cubic SrTiO<sub>3</sub> / GGA-PBE / lowest optical phonon at the zone centre (negative if imaginary): -123.5 cm⁻¹
BiSc<sub>6</sub>InN<sub>8</sub> (C2/m) / WC / density of states within about 0.4 eV of the Fermi level: 0.092 states/eV per atom
fluorite-type CoSi<sub>2</sub> (Fm-3m) / DFT-LDA / elastic constant C44: 96.24 GPa [measured: C44 84 GPa (single crystal, 298 K, ultrasonic)]
lithium niobite (LiNbO<sub>2</sub>), +1% isotropic strain within the (0001) plane / r²SCAN / hole mass (harmonic mean over directions): 0.629 m_e / energy relative to the unstrained cell: 3.044 meV/atom / mean in-plane stress, positive in tension: 5.492 GPa
ordered MoS<sub>0.5</sub>Se<sub>1.5</sub> (P3m1) / DFT-LDA / density of states within about 0.2 eV of the Fermi level: 0.380 states/eV per atom
HfGeO<sub>4</sub> (I4<sub>1</sub>/a), 5 GPa / LAK / mean electron effective mass: 0.80 electron masses
alpha-Si<sub>3</sub>N<sub>4</sub> / MACE-MPA-0 (machine-learned potential) / formation energy: -1.2 eV per atom [measured: formation enthalpy -828.9 kJ/mol (α)]
CrNbO<sub>4</sub> (I-4m2), +2% isotropic strain within the (001) plane / GGA-PBEsol / volume: 12 Å³ per atom
Li<sub>2</sub>NaAs (Fm-3m) / SCAN / volume: 16 Å³ per atom
HfZr<sub>2</sub>V<sub>2</sub>N<sub>5</sub> (R-3m) / GGA-PBEsol / formation energy: -1.6 eV per atom
TiMo2NiGe8 (Pm), -3% biaxial strain in the (010) plane / GGA-PBEsol / density of states within about 0.4 eV of the Fermi level: 0.358 states/eV per atom
B<sub>3</sub>N<sub>2</sub>As (P6<sub>3</sub>/mmc), using the B<sub>3</sub>N<sub>2</sub>P cell parameters / rVV10 / mean distance to the nearest neighbour: 1.622 Å / mean distance from the As site to its 3 nearest neighbours: 1.622 Å
WSeTe, two-dimensional crystal, strained +2.4% along both in-plane axes / SevenNet-l3i5 (machine-learned potential) (remark: without LO-TO splitting) / highest zone-center phonon frequency: 262 cm⁻¹
Cd<sub>2</sub>Mg<sub>2</sub>S<sub>3</sub>Te (Pmmm), 8 GPa / AM05 / volume: 19 Å³ per atom
EuZnSe<sub>2</sub> (R-3m) / GGA-PBE / formation energy: -1.1 eV per atom
L10 FePd (P4/mmm) / GGA-PBE / net magnetic moment: 1.6 μB per atom [measured: Fe0.5Pd0.5 (alloy, Fm-3m): saturation moment per atom 1.586 μB]
MgAl<sub>2</sub>S<sub>2</sub>Se<sub>2</sub> (I4<sub>1</sub>md), +3.6% isotropic strain within the (001) plane / SCAN / computed smallest direct gap: 1.858 eV
Ge<sub>2</sub>TiSnO<sub>6</sub> (P4mm) / GGA-PBEsol / volume: 13 Å³ per atom
ordered GeS<sub>0.5</sub>Te<sub>0.5</sub> (R3m), +0.5% isotropic strain within the (10-10) plane / GGA-PBEsol / volume: 23 Å³ per atom
orthorhombic Cu<sub>2</sub>GeSe<sub>3</sub>, +1% (001) biaxial strain, out-of-plane dimension fixed / DFT-LDA / density of states within about 0.2 eV of the Fermi level: 0.176 states/eV per atom / energy relative to the unstrained cell: 2.227 meV/atom / mean in-plane stress, positive in tension: 1.622 GPa
rutile MgF<sub>2</sub> (P4<sub>2</sub>/mnm), +1% isotropic strain within the (001) plane / GW (G0W0@PBE) / computed band gap: 11.3 eV [measured: unstrained MgF2 (P42/mnm): band gap 12.2 eV]
In2GaP3 (P3m1), on the lattice of In2GaAs3 / PBE+D3(BJ) / computed band gap: 0.0 eV
anatase (TiO<sub>2</sub>), -1.5% isotropic strain within the (001) plane / GGA-PBE / static dielectric constant: 46 [measured: unstrained TiO2 (anatase, I41/amd): static permittivity 31 (average over directions)]
Ga<sub>4</sub>Br<sub>7</sub> (R-3m), +1.5% (0001) biaxial strain, out-of-plane dimension fixed / HSE06@PBE / computed smallest direct gap: 2.832 eV
Zr2Ni (I4/mcm) / AM05 / density of states within about 0.2 eV of the Fermi level: 1.022 states/eV per atom
Ga<sub>2</sub>AlN<sub>3</sub> (P3m1), 3 GPa / GLLB-SC / mean electron effective mass: 0.26 electron masses
HfZr3N4 (C2/m), +1.6% uniaxial strain along [010] / LDA (VWN) / density of states within about 0.2 eV of the Fermi level: 0.319 states/eV per atom
ordered WS<sub>1.5</sub>Se<sub>0.5</sub> (Cm), 4 GPa / PBE+D3(BJ) / hole mass (harmonic mean over directions): 0.564 m_e
Ru<sub>5</sub>Cu<sub>2</sub>Al<sub>3</sub> (P2/m), 20 GPa / PW91 / computed band gap: 0.0 eV
NbSnS<sub>4</sub> (P3m1) / r²SCAN / density of states within about 0.2 eV of the Fermi level: 0.366 states/eV per atom
AlBN<sub>2</sub> (P-6m2), 1.5 GPa / MS2 / mean electron effective mass: 0.67 electron masses
TiWO<sub>5</sub> (Amm2) / GGA-PBEsol / lattice constant a: 3.760 Å / lattice constant b: 3.801 Å / lattice constant c: 12.67 Å / density: 5.715 g/cm³ / mean distance to the nearest neighbour: 1.884 Å